First-principles data

1. Hf3SiO8 (space group Immm), -1.5% biaxial strain in the (100) plane: LAK hole mass (harmonic mean over directions) 1.707 m_e, energy relative to the unstrained cell 7.432 meV/atom, mean in-plane stress, positive in tension -6.577 GPa
2. GeC$_2$O$_6$ (space group C2): PBE mean distance from the C site to its 4 nearest neighbours 1.404 Å
3. ScInN$_2$ (space group P3m1), lattice fixed to that of InAlN$_2$: GW (G0W0@LDA) calculated band gap 2.85 eV
4. CuNi3Zn4 (space group I4/mmm), +1.6% biaxial strain in the (001) plane: PBEsol volume 11.8 Å³ per atom
5. VCr$_4$CuS$_8$ (space group F$\bar{4}$3m), biaxially strained by +3% in the (001) plane: MACE-MPA-0 (machine-learned potential) (remark: not the ground state) volume 18.3 Å³ per atom
6. Zr$_3$Hf$_2$CN$_4$ (space group R$\bar{3}$m), biaxially strained by +0.5% in the (0001) plane: r2SCAN volume 12.1 Å³ per atom
7. MnKSe$_2$O$_8$ (space group P$\bar{1}$): PBE+U volume 16.0 Å³ per atom
8. SnMo$_6$S$_8$ (space group R$\bar{3}$), +1.6% strain applied along the [0001] axis: PET-MAD-S 1.6 (machine-learned potential) volume 19.0 Å³ per atom [lab value: unstrained SnMo6S8 (R-3): volume = 18.39 Å³/atom (diffraction)]
9. Cu3Au-type Ir$_3$Nb: PBE energy of formation -0.61 eV per atom
10. HgZn$_3$S$_2$Se$_2$ (space group Cm): PET-OMat-S (machine-learned potential) volume 23.5 Å³ per atom
11. VTiN$_2$ (space group Pmm2), biaxially strained by +1% in the (010) plane: PBEsol density of states within about 0.2 eV of the Fermi level 0.801 states/eV per atom, mean Fermi velocity 2.095 10⁵ m/s, energy relative to the unstrained cell 3.631 meV/atom, mean in-plane stress, positive in tension 7.091 GPa
12. Ni$_2$Co$_2$GeSi$_3$ (space group Pm), +3% biaxial strain in (001), no Poisson relaxation: PBEsol density of states within about 0.2 eV of the Fermi level 0.416 states/eV per atom